Computed values

formula	symmetry	case	method	remark	result	measured
hexagonal LaPdCd	P-62m	-	HSE06 hybrid DFT	-	theoretical band gap 0.00 eV	-
monoclinic BeHg₃S₂Te₂	Cm	-	HSE12+SOC	-	volume 26.8 Å³ per atom	-
(100) orthorhombic SrTeO₄ surface	Pbcn	8.4 Å film	r2SCAN+D3(BJ)-ATM	-	theoretical band gap 2.01 eV	-
(110) cubic TiTaMnIr surface	F-43m	8.7 Å film	DFT (PBEsol)	doubtful	spin polarisation near the Fermi level -9.26 %; largest spin moment on one atom 0.234 μB	-
orthorhombic ordered Mg₀.₂₅Zn₀.₇₅Te	Amm2	Cu(Zn) defect (site 2 of 2), 1 in 12	HSE06 hybrid DFT	-	theoretical widest gap near the Fermi level 2.047 eV; theoretical gap between filled and empty levels 0.000 eV	undoped Mg0.25Zn0.75Te (alloy, F-43m): band gap 2.4 eV (UV-vis-NIR transmittance)
scheelite-type ZrSiO₄	-	-	r2SCAN0	-	theoretical widest gap near the Fermi level 7.205 eV; theoretical gap between filled and empty levels 7.205 eV	ZrSiO4 (body-centred tetragonal, I41/amd): band gap 6.5 eV (approximate)
monoclinic ZnCd₅S₂SeTe₃	Cm	-	OFR2	-	volume 28.8 Å³ per atom	-
(11-20) rhombohedral VSnO₂ surface	R-3m	4.6 Å film	r2SCAN meta-GGA	-	net magnetic moment 0.44 μB per atom	-